Calculated properties

| crystal | space group | case | theory | remark | result | measured |
|---|---|---|---|---|---|---|
| Mn₅Hg₃S₈ | P3m1, trigonal | - | PET-OMat-S (machine-learned potential) | not the ground state | elastic tensor component C44 14.73 GPa; ν (Hill average) 0.367; isotropic aggregate VP 4.003 km s⁻¹; transverse elastic wave velocity in the polycrystal 1.835 km s⁻¹; Debye temperature from elastic wave velocities 213.3 K | - |
| Mo | Im-3m, cubic | +1.5% uniaxial deformation along [001] | EAM (force field) | - | atomic volume 15.7 Å^3/atom | unstrained Mo (Im-3m): volume 15.59 Å³/atom (diffraction) |